- NaCuZrS3 [Pnma]: DD-RSH-CAM with spin-orbit coupling calculated band gap 1.8 eV; vs lab value: NaCuZrS3 (Cmcm): band gap = 1.4 eV (powder, diffuse reflectance)